Calculated properties

Compound	Symmetry	System	experiment	Method	Result
Sn2GeTe3	C2/c	-	-	HSE	theoretical smallest direct gap 0.222 eV
C10H22Cl4Se2Sn	C2/c	at 1 GPa	-	r²SCAN+D3(BJ)	theoretical smallest direct gap 3.241 eV
LiIn5S4Se4	P-42m	+2% uniaxial strain along [110], other dimensions held	-	evGW0@r²SCAN	theoretical smallest direct gap 2.317 eV
ZrCdSi2O7	C2	-3% [100] uniaxial strain	-	evGW@r²SCAN	theoretical smallest direct gap 6.939 eV
CdAu2GeS4	Pmn21	lattice fixed to that of Au2ZnGeS4	-	HSE	theoretical smallest direct gap 2.138 eV
Be2ZnSSe2	Cmc21	-	-	r²SCAN	theoretical smallest direct gap 3.942 eV
GaCuAs2Se6	P-31c	lattice fixed to that of CuGaP2Se6	-	HSE06+D3(BJ)	theoretical smallest direct gap 0.799 eV
CdZnTe2	P-4m2	-	-	HSE	theoretical smallest direct gap 1.875 eV
HfSn2GeO6	R3	-	-	HSE	theoretical smallest direct gap 3.621 eV
BiAsTe3	P21/m	-	-	HSE	theoretical smallest direct gap 1.175 eV
Au2SrGeO4	I222	-3% [010] uniaxial strain	-	HSE	theoretical smallest direct gap 2.034 eV; energy relative to the unstrained cell 6.049 meV/atom; uniaxial stress, positive in tension -3.700 GPa
C6H6S6	P21/c	P = 6 GPa	-	LDA	theoretical smallest direct gap 2.052 eV
CdBaAsF	P4/nmm	-0.75% [001] uniaxial strain	-	HSE	theoretical smallest direct gap 1.650 eV; hole mass (harmonic mean over directions) 0.414 m_e
C3H3BrN2O3	P21/m	P = 2 GPa	-	HSE06+D3	theoretical smallest direct gap 4.066 eV
chalcopyrite CuBSe2	-	P = 12 GPa	-	DD-RSH-CAM	theoretical smallest direct gap 2.277 eV
Sn3SiS4Se4	P2/m	-	-	PBE0	theoretical smallest direct gap 2.424 eV
AlSr2BaO4F	I4/mcm	under biaxial strain of -1.6% in the (110) plane	-	DD-PBE0	theoretical smallest direct gap 7.452 eV
LaSH	P-6m2	-	-	evGW0@r²SCAN	theoretical smallest direct gap 4.301 eV
GeSb2Te4	-	sheet, uniaxially strained by +2% along a shortest lattice vector	-	GGA-PBEsol	theoretical smallest direct gap 0.455 eV
InS	Pnnm	uniaxial ε_[100] = +3%, ε⊥ = 0	unstrained InS (orthorhombic, Pnnm): smallest direct gap = 2.58 eV (single crystal, 10 K, optical absorption)	TASK	theoretical smallest direct gap 2.760 eV
GeBr4	I-42m	-	-	HSE06+D3	theoretical smallest direct gap 4.532 eV
C13H10N4Te5	C2	-	-	RS-DDH	theoretical smallest direct gap 2.620 eV
chalcopyrite MgSiP2	-	-3% [110] uniaxial strain	unstrained MgSiP2 (chalcopyrite, I-42d): band gap = 2.34 eV (UV-vis-NIR transmittance)	HSE	theoretical smallest direct gap 2.129 eV; hole mass (harmonic mean over directions) 0.381 m_e; energy relative to the unstrained cell 5.398 meV/atom; uniaxial stress, positive in tension -2.791 GPa
Ge3Si3N8	R3	uniaxial ε_[0001] = +3%, ε⊥ = 0	-	GGA-PBEsol	theoretical smallest direct gap 2.616 eV